Simulation summary

B4N3P (space group P-43m) by r²SCAN (remark: without LO-TO splitting) => highest-frequency Γ mode without LO–TO splitting 1191 1/cm
Pb3SeTe2 (space group P-6m2) by PBE => GH 18.43 GPa, Young's modulus (Voigt–Reuss–Hill average) 48.33 GPa, second-order elastic constant C11 57.74 GPa, second-order elastic constant C12 32.04 GPa, second-order elastic constant C13 32.41 GPa, second-order elastic constant C33 78.87 GPa
Au5Sn (space group R32), -0.75% equibiaxial strain in (0001) by r²SCAN (remark: doubtful: the k-mesh, or the interpolation on it, may be too coarse) => E_strain 1.005 meV/atom, mean in-plane normal stress in the tension-positive convention -1.264 GPa
AlGaN2 (space group P3m1), -3% biaxial strain in the (11-20) plane by PET-MAD-S 1.6 (machine-learned potential) => E_strain 24.73 meV/atom, mean in-plane normal stress in the tension-positive convention -12.18 GPa
Cs4HfPbCl12 (space group R-3m) by PET-OMat-S (machine-learned potential) => second-order elastic constant C44 3.82 GPa
WMoTe4 (space group Pmmn), uniaxially strained by +1.5% along [001] by rVV10 => mh* (harmonic average over directions) 1.355 m_0, E_strain 1.948 meV/atom, uniaxial stress (tension positive) 1.548 GPa
KSbV2O8 (space group R-3) by PET-OMat-S (machine-learned potential) => lowest zone-center optical phonon frequency (negative if imaginary) 21.82 1/cm
La2NiCdSb4 (space group P-4m2) by PBE (remark: doubtful) => electronic density of states near the Fermi level (within about 0.2 eV) 0.371 states/eV per atom
CuGaAsBr (space group I212121), [100], [010] shear strain component = +3.38% by PBE => E_strain 2.762 meV/atom
HgPbO3 (space group R32), +1% equibiaxial strain in (0001) by PET-OMAD-S (machine-learned potential) => E_strain 1.951 meV/atom, mean in-plane normal stress in the tension-positive convention 2.193 GPa
In4SeS3 (space group P-3m1), +2% (0001) biaxial strain, out-of-plane dimension fixed by PBE+D3(BJ) => computed bandgap 0.40 eV
CaH12O6Br2 (space group P321), uniaxially strained by +1% along [0001] by MACE-MPA-0 (machine-learned potential) => atomic volume 11.4 Å³ per atom [measured: unstrained CaH12O6Br2 (P321): volume 11.04 Å³/atom (diffraction)]